As measured, CaFeOSe (Pnma) has an optical gap of 1.83 eV (taking the gap as indirect, at room temperature, by optical absorption, on a single crystal).
Q: What does AM05 give for CaFeOSe (P21, monoclinic) (remark: doubtful)?
A: The computed largest eigenvalue gap in the neighborhood of the Fermi level is 1.103 eV.

Task: estimate the r2SCAN+rVV10 result for Te_{As} in ordered In0.6Ga0.4P0.8As0.2 (I-4m2, tetragonal) (substituted fraction x = 1/5).
Answer: computed largest eigenvalue gap in the neighborhood of the Fermi level 1.032 eV and computed E_gap (HOMO-LUMO) 0.000 eV

Q: What does r2SCAN+D4 give for Cu_{Zn} in Mg2ZnS2Se (Cmc21, orthorhombic) (substituted fraction x = 1/8)?
A: The computed largest eigenvalue gap in the neighborhood of the Fermi level is 2.655 eV and the computed E_gap (HOMO-LUMO) is 0.314 eV.

Q: What does HSE06 give for neutral Vac_{Sr} in SrLaCuTe3 (P-1, triclinic) (simulation box of 36 atoms)?
A: The computed largest eigenvalue gap in the neighborhood of the Fermi level is 1.083 eV and the computed E_gap (HOMO-LUMO) is 0.000 eV.

Task: estimate the r2SCAN+D3(BJ)-ATM result for Si_{P} in BeGePAs (I212121, orthorhombic) (substituted fraction x = 1/16).
Answer: computed largest eigenvalue gap in the neighborhood of the Fermi level 0.775 eV and computed E_gap (HOMO-LUMO) 0.000 eV

Task: estimate the HISS result for LiSbS2 (R-3, rhombohedral).
Answer: computed largest eigenvalue gap in the neighborhood of the Fermi level 2.198 eV and computed E_gap (HOMO-LUMO) 2.198 eV

Task: estimate the DD-RSH-CAM result for a neutral Fr vacancy in FrNa2P (Pmmn) (32-atom cell) (remark: doubtful).
Answer: computed largest eigenvalue gap in the neighborhood of the Fermi level 0.540 eV and computed E_gap (HOMO-LUMO) 0.540 eV

Task: estimate the r2SCAN0 result for ordered Hf0.8Zr0.2S0.4Se1.6 (P3m1, trigonal).
Answer: computed largest eigenvalue gap in the neighborhood of the Fermi level 1.852 eV and computed E_gap (HOMO-LUMO) 1.852 eV

Task: estimate the optB88-vdW result for WCl4 (C2/m, monoclinic).
Answer: computed largest eigenvalue gap in the neighborhood of the Fermi level 0.762 eV and computed E_gap (HOMO-LUMO) 0.165 eV

Q: What does PBEsol give for Sn substituting for Al (site 2 of 2) in ScAl2B3N6 (Cm) (1 in 6) (remark: doubtful: the moment doesn't fit the electron count, so bands are partly filled on this k-mesh)?
A: The computed largest eigenvalue gap in the neighborhood of the Fermi level is 2.097 eV and the computed E_gap (HOMO-LUMO) is 0.000 eV.

Q: What does HSE06 give for Ca substituting for Mg in MgMoF5 (C2/c) (1 in 4) (remark: not the ground state)?
A: The computed largest eigenvalue gap in the neighborhood of the Fermi level is 3.498 eV, the computed E_gap (HOMO-LUMO) is 3.498 eV, the cell spin magnetic moment is 12 μB and the highest spin magnetic moment among all atomic sites is 1.984 μB.

Q: What does r2SCAN+rVV10 give for InGa3Se4 (Pmm2)?
A: The computed largest eigenvalue gap in the neighborhood of the Fermi level is 1.205 eV and the computed E_gap (HOMO-LUMO) is 1.205 eV.

Task: estimate the HSE12 result for a neutral Rb interstitial in Rb2CdSn (Cmcm) (32-atom cell).
Answer: computed largest eigenvalue gap in the neighborhood of the Fermi level 0.370 eV and highest spin magnetic moment among all atomic sites 0.015 μB

Task: estimate the PBEsol result for neutral H_{i} in CaCoS2O8 (C2/m, monoclinic) (simulation box of 36 atoms).
Answer: computed largest eigenvalue gap in the neighborhood of the Fermi level 1.063 eV and computed E_gap (HOMO-LUMO) 0.000 eV

Q: What does RS-DDH give for beta-Al2TiO5 (Cmcm, orthorhombic)?
A: The computed largest eigenvalue gap in the neighborhood of the Fermi level is 5.681 eV and the computed E_gap (HOMO-LUMO) is 5.681 eV.

Q: What does HSE06 give for P_{V} (5-fold site) in LiV3O8 (P21/m, monoclinic) (substituted fraction x = 1/12)?
A: The computed largest eigenvalue gap in the neighborhood of the Fermi level is 2.894 eV and the computed E_gap (HOMO-LUMO) is 2.894 eV.

Q: What does HSE06 give for Sn substituting for Bi (14-fold site) in Sr8Bi4OF2 (I4/mmm) (1 in 8) (remark: doubtful: a missing or small moment may come from starting with too little spin, or none)?
A: The computed largest eigenvalue gap in the neighborhood of the Fermi level is 1.077 eV, the cell spin magnetic moment is 0.000 μB and the highest spin magnetic moment among all atomic sites is 0.000 μB.

In the lab, undoped CuGe2P3 (phase not stated) shows a band gap of 0.9 eV (298 K).
Q: What does HSE06 give for Si_{Ge} (site 1 of 2) in CuGe2P3 (Cc, monoclinic) (substituted fraction x = 1/12)?
A: The computed largest eigenvalue gap in the neighborhood of the Fermi level is 0.697 eV and the computed E_gap (HOMO-LUMO) is 0.697 eV.

Q: What does GW (G₀W₀@r2SCAN) give for double perovskite Ba2InTaO6?
A: The computed largest eigenvalue gap in the neighborhood of the Fermi level is 6.066 eV and the computed E_gap (HOMO-LUMO) is 6.066 eV.

Task: estimate the HSE06 result for In_{Cd} (next to 1 S, 2 Se and 1 Te) in Cd6SSe4Te (P1, triclinic) (substituted fraction x = 1/18).
Answer: computed largest eigenvalue gap in the neighborhood of the Fermi level 1.287 eV and computed E_gap (HOMO-LUMO) 0.000 eV

Q: What does HSE06 give for orthorhombic CaHfO3 (Pnma, orthorhombic)?
A: The computed largest eigenvalue gap in the neighborhood of the Fermi level is 6.146 eV and the computed E_gap (HOMO-LUMO) is 6.146 eV.

Q: What does HSE06 give for ordered Mg0.375Hg0.125Zn0.5Te (P3m1, trigonal)?
A: The computed largest eigenvalue gap in the neighborhood of the Fermi level is 1.451 eV and the computed E_gap (HOMO-LUMO) is 1.451 eV.

Task: estimate the HSE06 result for neutral C_{Zn} in SrZnC2N4 (P21/m, monoclinic) (simulation box of 32 atoms).
Answer: computed largest eigenvalue gap in the neighborhood of the Fermi level 3.221 eV and computed E_gap (HOMO-LUMO) 3.221 eV

Task: estimate the HISS result for O substituting for S (site 3 of 3) in CaPS3 (P21/c) (1 in 24) (remark: doubtful: the cell isn't fully relaxed).
Answer: computed largest eigenvalue gap in the neighborhood of the Fermi level 4.906 eV and computed E_gap (HOMO-LUMO) 4.906 eV